First-principles data

| compound | space group | system | expt. | functional | cell volume per atom [Å3/atom] |
|---|---|---|---|---|---|
| CaFCl | P4/nmm | +1.5% biaxial strain in the (001) plane | unstrained CaFCl (P4/nmm): volume = 17.23 Å³/atom (diffraction) | LDA | 16.0 |